Compound	Symmetry	System	Method	Remark	Result	observed
NaBa2AgBr6	R3	-	DFT (PBEsol)	-	mean electronic relative permittivity 3.485; long-wavelength refractive index (mean over directions) 1.867; birefringence (extraordinary less ordinary index) -0.024	-
LuScTe2BrCl	#25	(001) plane strained biaxially by +1.5%	r²SCAN+D3(BJ)	-	lowest optical phonon at the zone centre (negative if imaginary) 52.31 cm⁻¹	-
Rh-Sn compound RhSn	#194	-	PET-OMat-S (machine-learned potential)	without LO-TO splitting	highest zone-center phonon 190 cm-1	-
BaO	P63/mmc	at 4 GPa	hybrid DFT (HSE06)	-	calculated smallest direct gap 3.442 eV	BaO (NaCl type, Fm-3m) at ambient pressure: smallest direct gap 3.98 eV (single crystal, 2 K, direct gap at X point)
InMnP (indium manganese phosphide)	#129	-	DFT (PBEsol)	-	formation energy -0.2 eV/atom	-
KHClI	#6	pressure: 4 GPa	SCAN+rVV10	-	calculated smallest direct gap 4.084 eV	-
chalcostibite CuSbS2	#62	(001) plane strained biaxially by -1.5%	DFT (r2SCAN)	-	volume 21 Å³/atom	unstrained CuSbS2 (Pnma): volume 20.69 Å³/atom (diffraction)
Al-Sn-Cu compound AlSn3Cu2	#42	-	hybrid DFT (HSE06)	-	volume 19 Å³/atom	-
ZrAgZn2	F-43m	-	hybrid DFT (HSE06)	without LO-TO splitting	highest zone-center phonon 199 cm-1	-
Ba-Au-In compound Ba2AuIn3	#8	(001) plane strained biaxially by -1.5%	DFT (r2SCAN)	-	lattice constant a 11.73 Å; lattice constant b 4.990 Å; lattice constant c 8.350 Å; density 7.377 g/cm³; mean distance to the nearest neighbour 3.099 Å; shortest distance from In to its first shell of neighbours 2.896 Å	-
Pb2BO3Br	#150	-	DFT-LDA	-	hole mass (harmonic mean over directions) 1.054 m_e; shear modulus (Hill average) 16.85 GPa; Young's modulus (Hill average) 43.99 GPa; elastic constant C11 78.88 GPa; elastic constant C12 48.48 GPa; elastic constant C13 18.79 GPa	-
Cd-Sc-Zn compound Cd2ScZn	#216	-	DFT (PBEsol)	-	elastic constant C44 51.85 GPa; Drude plasma energy (mean over directions) 5.160 eV; resistivity times mean free path, ρλ (mean over directions) 13.65 10⁻¹⁶ Ω m²; Poisson's ratio (Hill average) 0.326; longitudinal speed of sound in a polycrystal 4.035 km/s; transverse speed of sound in a polycrystal 2.052 km/s	-
Mg-Ag compound Mg5Ag	#155	-	DFT (r2SCAN)	-	volume 21 Å³/atom	-
Li4CuNI2	#71	-	DD-r²SCANH	-	calculated smallest direct gap 3.203 eV	-
BaHfAs2O8	#147	-	DFT (PBEsol)	without LO-TO splitting	highest zone-center phonon 952 cm-1	-
MnNiPdSe6 (manganese nickel palladium selenide)	#149	-	hybrid DFT (HSE06)	not the ground state; doubtful: it includes the strain energy of another functional's geometry	formation energy -0.4 eV/atom	-
In2Te5 (indium telluride)	#87	(001) plane strained biaxially by -4.5%	DFT (r2SCAN)	without LO-TO splitting	highest zone-center phonon 194 cm-1	-
CaInI3 (calcium indium iodide)	#63	-	DFT (PBEsol)	-	volume 38 Å³/atom	-
Mn-Co-Al compound Mn2CoAl	#99	-	hybrid DFT (HSE06)	doubtful: it relaxed to a cell whose proportions differ from the given one's by over 8%	density of states within about 0.2 eV of the Fermi level 0.280 states/eV per atom; spin polarisation near the Fermi level -11.55 %; largest spin moment on one atom 4.397 μB	-
MoPt2Cu	P4/mmm	-	EAM (force field)	-	bulk modulus 195 GPa	-
PdTl2Cl6	Fm-3m	-	DFT (PBEsol)	-	lowest optical phonon at the zone centre (negative if imaginary) 27.82 cm⁻¹; birefringence (extraordinary less ordinary index) 0.000	-
CaCu5-type SrPt5	-	-	hybrid DFT (HSE06)	-	volume 19 Å³/atom	volume 18.35 Å³/atom (diffraction)
Nb-Mo-Pt compound Nb2MoPt	#225	-	MS2	-	volume 17 Å³/atom	-
NaAlAsH	#186	-	hybrid DFT (HSE06)	-	formation energy -0.5 eV/atom	-
NaLuAs2O7	#5	-	optB88-vdW	doubtful: it includes the strain energy of another functional's geometry	formation energy -2.1 eV/atom	-
In4AsPBi2	#82	(001)-plane biaxial strain: +1.5%, cell clamped out of plane	r²SCAN+rVV10	-	calculated band gap 0.0 eV	-
VMoIr6	Fm-3m	-	DFT-LDA	-	bulk modulus 377 GPa	-
Cu-Pt-Al compound Cu4PtAl5	#123	-	DFT (PBEsol)	-	formation energy -0.3 eV/atom	-
La-Sn compound LaSn	#63	-	DFT (r2SCAN)	-	calculated band gap 0.0 eV	-
In2GaNSb2	#156	-	DFT (r2SCAN)	doubtful	resistivity from phonons at 300 K (in the basal plane) 79.88 μΩ cm; resistivity from phonons at 300 K (along c) 245.3 μΩ cm; electron-phonon coupling constant λ 0.334; electrons' mean free path at 300 K 6.495 nm	-
Ti-Ta-Mn-Ni compound TiTaMnNi	#216	(001)-plane biaxial strain: +1%, cell clamped out of plane	DFT (PBEsol)	-	lowest optical phonon at the zone centre (negative if imaginary) 165.7 cm⁻¹	-
Sr4As2ClBr	#10	(100) plane strained biaxially by +1%	DFT (PBEsol)	-	lowest optical phonon at the zone centre (negative if imaginary) 49.17 cm⁻¹	-